Computed values

PBE run on Fe4V8Y in Fmmm finished: lattice constant a = 4.881 Å, lattice constant b = 12.10 Å, lattice constant c = 12.15 Å
PBE run on Sr2YInTe5 in Cmc21 finished: density = 5.376 g/cm³, mean distance to the nearest neighbour = 3.012 Å, lattice constant a = 4.475 Å, lattice constant b = 20.09 Å, lattice constant c = 13.98 Å, mean distance from the Sr site to its 8 nearest neighbours = 3.538 Å
PBE run on Cu2NiTe3 in P-6m2 (remark: doubtful) finished: density of states within about 0.4 eV of the Fermi level = 0.664 states/eV per atom, spin polarisation near the Fermi level = -4.88 %
PBEsol run on ThCr2Si2-type Ba122, +2.4% biaxial strain parallel to (001), zero out-of-plane strain finished: density of states within about 0.2 eV of the Fermi level = 0.626 states/eV per atom, energy relative to the unstrained cell = 13.54 meV/atom, mean in-plane stress, positive in tension = 4.689 GPa
r²SCAN run on 3C-silicon carbide, +2.25% biaxial strain parallel to (110), zero out-of-plane strain finished: energy relative to the unstrained cell = 18.80 meV/atom, mean in-plane stress, positive in tension = 12.48 GPa
PET-MAD-S 1.6+D3(BJ) (machine-learned potential) run on BiCd2Ba2AsF2 in P4mm, biaxial ε∥ = -1%, (001) plane finished: volume = 24 Å³ per atom
rev-vdW-DF2 run on AlB2N3 in C2/m, at 2 GPa finished: volume = 10 Å³ per atom
LDA run on ordered InSb0.75P0.25 in P-43m (remark: without LO-TO splitting) finished: highest zone-center phonon = 282 cm⁻¹
PBE run on beta-tin (remark: without LO-TO splitting) finished: highest zone-center phonon = 116 cm⁻¹; vs lab value: highest zone-centre phonon = 132.5 cm⁻¹ (β-Sn, Γ5 mode, neutron scattering)
SevenNet-0 (machine-learned potential) run on CoCrSr2O6 in P4/mmm (remark: without LO-TO splitting) finished: highest zone-center phonon = 451 cm⁻¹
PBE run on NaCl-type boron arsenide finished: formation energy = 0.9 eV per atom
rev-vdW-DF2 run on BiMn2Br in R3m finished: density of states within about 0.2 eV of the Fermi level = 0.785 states/eV per atom, mean Fermi velocity = 2.445 10⁵ m/s, spin polarisation near the Fermi level = -21.21 %, largest spin moment on one atom = 2.969 μB
PBE run on Li2Br3 in R-3c finished: density of states within about 0.2 eV of the Fermi level = 1.176 states/eV per atom
BLYP run on IrAsS in Pmn21, in the IrPS lattice finished: calculated band gap = 1.2 eV
PBEsol run on GeSiN2O in P21, [010] axis strained uniaxially by -1% finished: volume = 13 Å³ per atom
PBE run on ordered Sn0.375Si0.125Ge0.5 in P-43m (remark: doubtful) finished: density of states within about 0.2 eV of the Fermi level = 0.037 states/eV per atom
B3LYP run on ordered In0.75Ga0.25P in P-43m finished: calculated band gap = 1.8 eV; vs lab value: In0.75Ga0.25P (P63mc): band gap = 1.6 eV (nanostructure, 10 K, photoluminescence assigned to band-to-band emission)
PBE+D3 run on MgSnO2 in P4mm, at 6 GPa finished: calculated smallest direct gap = 1.385 eV
PBEsol run on NiAs-type scandium monotelluride, +3% biaxial strain parallel to (0001), zero out-of-plane strain finished: mean distance to the nearest neighbour = 2.965 Å, shortest distance from Te to its first shell of neighbours = 2.965 Å, longest distance from Te to its first shell of neighbours = 2.965 Å
PBEsol run on GaIn5As6 in P-4m2, 1.5 GPa finished: calculated band gap = 0.0 eV
LDA run on wurtzite indium nitride finished: volume = 15 Å³ per atom; vs lab value: volume = 15.39 Å³/atom (diffraction)
WC run on Hf3VO8 in Pmm2 finished: largest spin moment on one atom = 1.029 μB
PBE run on Pt2Ir in Immm, biaxial ε∥ = +2%, (001) plane finished: mean Fermi velocity = 3.450 10⁵ m/s, energy relative to the unstrained cell = 15.75 meV/atom, mean in-plane stress, positive in tension = 8.548 GPa
PET-MAD-S 1.6 (machine-learned potential) run on GaIn2YO6 in R3 finished: elastic constant C44 = 66.27 GPa
MACE-MPA-0 (machine-learned potential) run on Pb3Cd2S4Se in R3m (remark: without LO-TO splitting) finished: highest zone-center phonon = 254 cm⁻¹
PBE run on Ag2CoSnO4 in C2/m, spins ferromagnetic finished: magnetic moment = 0.4 μB per atom
RPBE run on Sn3SiC4 in P-43m, +1% biaxial strain in the (001) plane, other dimensions held (remark: doubtful: the k-points may have missed a band edge, or a crossing of bands) finished: electron effective mass = 0.54 electron masses
LDA run on ordered AlAs0.5Sb0.5 in P-4m2 finished: electron effective mass = 0.14 electron masses
LDA run on rutile magnesium fluoride, initial structure: rutile finished: calculated band gap = 7.1 eV; vs lab value: optical gap = 11.8 eV (single crystal)
PET-OMAD-S (machine-learned potential) run on Hf3Si5C8 in P-4 finished: formation energy = 0.0 eV per atom
PBE run on monteponite (cadmium oxide) finished: volume = 14 Å³ per atom; vs lab value: volume = 12.94 Å³/atom (diffraction)
r²SCAN run on NbTaAg2O6 in R3, biaxial ε∥ = +0.8%, (11-20) plane finished: volume = 12 Å³ per atom